a (110)-oriented HfPd2Ag surface (P4/mmm) (slab thickness = 7.2 Å) was studied in HSE06 hybrid DFT, where its work function Φ equals 4.37 eV. ScTi2Co3 (P4/mmm) was studied in SevenNet-0 (machine-learned potential), where its average volume per atom equals 13.9 A^3/atom. CaMg2Cu2 (C2/m) was studied in r2SCAN meta-GGA, where its lattice parameter along the a axis equals 10.40 Å, its lattice parameter b equals 4.060 Å and its unit-cell parameter c equals 5.212 Å. Within r2SCAN meta-GGA, LiCd2GaS4 (I-42m) is found to have a lattice parameter along the a axis of 5.750 Å and a unit-cell parameter c of 11.01 Å. Ti3Ir2Sn3 (P-62m) was studied in DFT-LDA, where its DOS within ~0.4 eV of EF equals 0.751 states/eV per atom. Within r2SCAN meta-GGA, a neutral vacant scandium site in Sc2TaRh9 (P4/mmm) (periodic cell with 48 atoms) is found to have an average outward relaxation of the first-neighbor shell around the defect of -0.090 Å and a maximum atomic displacement in the host lattice of 0.116 Å. Within DFT (PBEsol), LaV6Sn6 (P6/mmm) is found to have a C33 of 276.7 GPa, a C44 of 84.61 GPa, a ν_VRH of 0.226, a speed of sound (longitudinal, polycrystalline) of 5.534 km/s, a polycrystalline transverse sound velocity of 3.295 km/s and an elastic Debye temperature θD of 410.9 K. Within rVV10, a 2D sheet of SnGeSe3 (P2_1/c) (2-layer) is found to have an electron band mass of 1.18 m₀. Within DFT (PBEsol), a (110)-oriented Ni2MoGe3 surface (Pmc2_1) (slab thickness = 9.8 Å) is found to have a DOS within ~0.2 eV of EF of 0.477 states/eV per atom. Ta4Nb5 (I4/mmm) was studied in MACE-MPA-0 (machine-learned potential), where its lowest zone-center optical phonon frequency (negative if imaginary) equals 81.69 cm^-1. The (100) surface of YAgSe2 (P-421m) (13.2 Å film) was studied in DFT (PBEsol), where its E_surf equals 0.59 J m-2. Experiment gives bulk CdS (wurtzite, P63mc) a band gap of 2.5 eV (bulk). a (010)-oriented CdS surface (Pmmn) (slab thickness = 19.1 Å) was studied in HSEsol+SOC, where its theoretical direct band gap equals 2.266 eV. Within DFT (PBEsol), Ra2TeH2 (I4/mmm) is found to have a bulk modulus B of 31 GPa. Within r2SCAN+D4+SOC, a 2D sheet of MgBrAt (C2/m) (2-layer) is found to have an electron band mass of 0.25 m₀. Within BEEF-vdW, a neutral Co-on-Al antisite in Mn2IrRhCo2Al2 (P-4m2) (32-atom cell) is found to have a DOS within ~0.4 eV of EF of 0.649 states/eV per atom, a spin polarization ratio near the Fermi energy of 39.42 %, a total spin magnetic moment of the cell of 36.77 μ_B and a highest spin magnetic moment among all atomic sites of 3.064 μ_B. In experiments on FeSi (P213), the shear modulus is 116.5 GPa (ultrasonic interferometry with synchrotron X-rays) and the Young's modulus is 312 GPa (polycrystal, 273 K, flexural resonance). FeSi (Pm-3m) was studied in MACE-MPA-0 (machine-learned potential), where its Hill-averaged shear modulus GH equals 161.0 GPa, its VRH Young's modulus equals 418.5 GPa, its C11 equals 561.4 GPa, its C12 equals 241.8 GPa, its C44 equals 161.8 GPa and its ν_VRH equals 0.300. a (010)-oriented Cd3HgS3Se surface (Cm) (slab thickness = 10.4 Å) was studied in DFT-LDA, where its valence band maximum below the vacuum level equals 5.87 eV. ordered Hg0.25Zn0.75Se (P3m1) was studied in HSE06 hybrid DFT, where its theoretical direct band gap equals 1.179 eV. Within PET-OMat-S (machine-learned potential), an iridium substitutional on antimony in famatinite-type Cu3SbSe4 (substituted fraction x = 1/4) is found to have an energy of substitution of 0.97 eV. Within mBJ, a tin substitutional on arsenic in Ca2AsI (P3m1) (25% Sn doping) is found to have a total spin magnetic moment of the cell of 1 μ_B and a highest spin magnetic moment among all atomic sites of 0.450 μ_B. a (110)-oriented ScHfIrCu surface (F-43m) (slab thickness = 4.5 Å) was studied in r2SCAN meta-GGA, where its theoretical VBM–CBM gap equals 0.00 eV. Within DFT (PBEsol), a copper substitutional on manganese (site 1 of 2) in Ti4Mn3Rh (Pmmm) (substituted fraction x = 1/12) is found to have an energy of substitution of 0.54 eV. The (110) surface of Ta3Ru (Fm-3m) (4.5 Å film) was studied in r2SCAN+SOC (remark: doubtful: it includes the strain energy of another functional's geometry), where its E_surf equals 2.61 J m-2. Within r2SCAN meta-GGA, a (110)-oriented NbVRu2 surface (P4/mmm) (slab thickness = 8.2 Å) is found to have an E_surf of 2.81 J m-2. Within r2SCAN-L, CaHgSn (P63mc) (remark: doubtful: it includes the strain energy of another functional's geometry) is found to have a ΔHf of -0.49 eV/atom. Within DFT (PBEsol), a 2D sheet of ZrP2O6F2 is found to have a valence band maximum below the vacuum level of 7.93 eV. MnAt2 (C2/m) was studied in rVV10, where its theoretical largest spacing between adjacent energy levels near the Fermi level equals 0.988 eV and its theoretical E_LUMO − E_HOMO equals 0.988 eV. As measured, BiFeO3 (R3c) has an ordered moment of 3.7 μB (perovskite, for Fe, neutron diffraction). rhombohedral BiFeO3 (R3c) was studied in mBEEF, where its highest spin magnetic moment among all atomic sites equals 3.976 μ_B. ordered Ba0.75Sr0.25 (C2/m) was studied in r2SCAN meta-GGA, where its lattice parameter along the a axis equals 9.025 Å, its lattice parameter b equals 9.023 Å, its unit-cell parameter c equals 13.50 Å, its ρ equals 3.202 g/cm^3, its mean nearest-neighbour distance equals 4.496 Å and its interaxial angle β in the conventional cell equals 109.5 degrees. Within HSE06 hybrid DFT, Cu2CdSiS2Se2 (Fmm2) is found to have a ΔHf of -0.59 eV/atom. a (11-20)-oriented MnNiSn surface (P6_3/mmc) (slab thickness = 6.5 Å) was studied in HSE06 hybrid DFT, where its DOS within ~0.2 eV of EF equals 0.349 states/eV per atom, its spin polarization ratio near the Fermi energy equals -24.37 % and its highest spin magnetic moment among all atomic sites equals 4.359 μ_B. A 2D sheet of WSTe was studied in HISS, where its conduction band minimum below the vacuum level equals 3.70 eV.